Simulation summary

At the GFN1-xTB (tight binding) level, GeSn7 [P-43m] (+1.6% uniaxial strain along [110]) shows a strain energy per atom of 1.528 meV per atom and a uniaxial stress (+ tensile, − compressive) of 0.872 GPa.

According to PET-OMat-S (machine-learned potential), rhombohedral V₃BiSb [R3̄m, rhombohedral] ((0001) in-plane biaxial strain of +1%, no out-of-plane cell relaxation) has a strain energy per atom of 2.444 meV per atom and an average in-plane normal stress (+ tensile, − compressive) of 2.032 GPa.

According to LDA, B1 AgF (uniaxial ε_[001] = +2.4%, ε_⊥ = 0) has a mean NN distance of 2.394 angstrom, a minimum first-shell coordination distance d_min of F of 2.394 angstrom and a longest F bond length in the first coordination shell of 2.451 angstrom.

According to PBE, cubic Li₈S₃O [Pm3̄m, cubic] has a lattice parameter a of 5.459 angstrom, a crystal density of 1.712 g/cm^3, a mean NN distance of 2.265 angstrom, a minimum first-shell coordination distance d_min of S of 2.418 angstrom and a longest S bond length in the first coordination shell of 2.418 angstrom.

According to PBE, tetragonal TiGe₂ [I4/mmm, tetragonal] has a cell volume per atom of 16.4 Å³/atom. Experimentally, TiGe2 (Fddd) has a volume of 15.97 Å³/atom (diffraction).

According to rev-vdW-DF2, monoclinic Hf₆TaNbC₈ [C2/m, monoclinic] (biaxial ε_∥ = -4.5%, (001) plane) has an electronic DOS in a window of about ±0.4 eV centered on the Fermi energy of 0.224 states/eV per atom.

At the HSEsol level, monoclinic In₂GaAlP₄ [Cm, monoclinic] (biaxial ε_∥ = -3%, (001) plane) shows a theoretical lowest direct band-gap energy E_dir of 1.914 eV.

According to r2SCAN, ThIr2Si2 [P4/nmm] (+1.5% biaxial strain in the (001) plane) has an electronic DOS in a window of about ±0.2 eV centered on the Fermi energy of 0.455 states/eV per atom, a strain energy per atom of 6.770 meV per atom and an average in-plane normal stress (+ tensile, − compressive) of 4.227 GPa.